{"formula": "FrInTe2", "sg": "P63/mmc", "case": "on the lattice of FrLuTe2", "xc": "r2SCAN meta-GGA", "remark": "without LO-TO splitting", "ω_max(Γ) [cm⁻¹]": 157}
{"formula": "NbAu2", "sg": "P6/mmm", "xc": "HSE06 hybrid DFT", "lowest q = 0 optical phonon frequency ν_opt (minus sign if imaginary) [cm⁻¹]": 55.60}
{"formula": "GaPO4", "sg": "C2221", "xc": "r2SCAN meta-GGA", "average volume per atom [A^3/atom]": 14, "measured": "volume 13.89 Å³/atom (diffraction)"}
{"formula": "monoclinic WO3", "sg": "P21/c", "case": "-3% uniaxial strain along [100]", "xc": "HSE06 hybrid DFT", "average volume per atom [A^3/atom]": 14, "measured": "unstrained WO3 (P21/c): volume 13.22 Å³/atom (diffraction)"}
{"formula": "Ra2SrS3", "sg": "Immm", "xc": "SOGGA11", "formation energy from the elements [eV/atom]": -1.8}
{"formula": "YScCuAg", "sg": "P4mm", "xc": "r2SCAN meta-GGA", "basal-plane resistivity scaling figure of merit (ρ_0λ) [10⁻¹⁶ Ω m²]": 11.81, "ρ × λ parallel to the c axis [10⁻¹⁶ Ω m²]": 21.57}
{"formula": "YbHgSn", "sg": "P63mc", "case": "+2% biaxial strain in the (0001) plane, other dimensions held", "xc": "r2SCAN meta-GGA", "remark": "without LO-TO splitting", "ω_max(Γ) [cm⁻¹]": 123}
{"formula": "VSiW", "sg": "I4mm", "xc": "HSE06 hybrid DFT", "incompressibility [GPa]": 246}
{"formula": "ZB GaAs", "xc": "PBEsol+D3(BJ)", "calculated E_gap [eV]": 0.6, "measured": "band gap 1.43 eV (sphalerite, at Γ)"}
{"formula": "Cu2TiS3", "sg": "C2/m", "xc": "PET-OMAD-S (machine-learned potential)", "average volume per atom [A^3/atom]": 16}
{"formula": "CsNaPdH2", "sg": "I4mm", "case": "+1.5% biaxial strain in the (001) plane", "xc": "HSE12s", "calculated lowest direct bandgap [eV]": 1.620}
{"formula": "TiVC", "sg": "I-42d", "xc": "PET-MAD-S 1.6 (machine-learned potential)", "average volume per atom [A^3/atom]": 12}
{"formula": "PdAgZn2", "sg": "Fm-3m", "xc": "PET-OMAD-S (machine-learned potential)", "lowest q = 0 optical phonon frequency ν_opt (minus sign if imaginary) [cm⁻¹]": 122.5}
{"formula": "Sr4SbAs3H4", "sg": "Cm", "xc": "SevenNet-0+D3(BJ) (machine-learned potential)", "remark": "doubtful: it relaxed to a cell whose proportions differ from the given one's by over 8%", "Voigt–Reuss–Hill shear modulus [GPa]": 14.00, "VRH Young's modulus [GPa]": 36.57, "highest phonon frequency at q = 0 for the cell used in the calculation [cm⁻¹]": 2348, "Poisson's ratio (Voigt–Reuss–Hill average)": 0.306, "v_L (polycrystal) [km s⁻¹]": 3.426, "S-wave velocity of the polycrystalline material [km s⁻¹]": 1.812}
{"formula": "Ta3NbN4O4", "sg": "Cm", "xc": "r2SCAN meta-GGA", "highest phonon frequency at q = 0 for the cell used in the calculation [cm⁻¹]": 957.9, "ΔH_mix relative to TaNO (C2/m) and NbNO (C2/m) [meV/atom]": 4.645}
{"formula": "Tl2Ga2S3Te", "sg": "P3m1", "case": "at 1 GPa", "xc": "rVV10", "lowest q = 0 optical phonon frequency ν_opt (minus sign if imaginary) [cm⁻¹]": 18.66}